Compound	Space group	System	Theory	Remark	Result	measured
Mg2TaN3	C2/c	-	PBEsol	-	CBM effective mass 0.58 m_0	-
PtNi	R-3m	ε_biax = +0.5% in the (11-20) plane	r²SCAN+rVV10	-	mean density of states in a window of roughly ±0.2 eV centred on EF 0.617 states/eV per atom; Fermi-surface average of vF 5.492 10⁵ m/s; spin polarization near the Fermi level -42.40 %; largest atomic spin magnetic moment 0.981 Bohr magnetons; E(ε) − E(0) 0.876 meV per atom; direction-averaged in-plane stress σip (positive for tension) 2.099 GPa	unstrained Ni0.5Pt0.5 (alloy, Fm-3m): ordered moment = 0.28 μB (for Ni, magnetic diffuse neutron scattering)
ZnAg3Zr4Bi4	I4mm	-	r²SCAN	without LO-TO splitting	top zone-centre optical mode 203 cm⁻¹	-
SrPdRhGe2	I-4m2	on the lattice of CaPdRhGe2	LAK	-	mean density of states in a window of roughly ±0.2 eV centred on EF 0.609 states/eV per atom	-
In2Ti2O7	C2/m	-	HLE17	-	calculated smallest direct gap 3.612 eV	-
SrMgPt2Si2	P-3m1	-	HSE06	-	B0 98 GPa	-
Mg5PdSn	P4/mmm	-	PET-MAD-S 1.6 (machine-learned potential)	-	B0 51 GPa	-
ZrCu2Hg	Fm-3m	-	HSE12	-	volume per atom 16 Å³ per atom	-
Ti4AlC2S	P-6m2	-	r²SCAN	-	heat of formation -1.1 eV per atom	-
Zr2O	P-3m1	-	PBEsol	-	volume per atom 16 Å³ per atom	-
NaTiFeBiO6	R3	-	PBEsol	doubtful	volume per atom 11 Å³ per atom	-
HgCd3Te4	I-42m	-	HSE06	-	calculated smallest direct gap 1.083 eV	Cd0.75Hg0.25Te (alloy, F-43m): optical gap = 1.03 eV (film, electrodeposited, annealed at 300 C, optical absorption)
K2NaAsBr2Cl4	I4/mmm	-	DD-r²SCANH	-	calculated smallest direct gap 5.114 eV	-
CsRbK2OI2	I4mm	-	r²SCAN	-	volume per atom 39 Å³ per atom	-
Hf2CoPtGe2	P3m1	-	r²SCAN	-	calculated VBM–CBM gap 0.0 eV	-
matlockite-type BaFCl	-	strained +2.4% in shear between [001] and [110]	vdW-DF-cx	-	lowest optical-branch frequency at the BZ center (negative for an imaginary mode) 81.39 cm⁻¹	-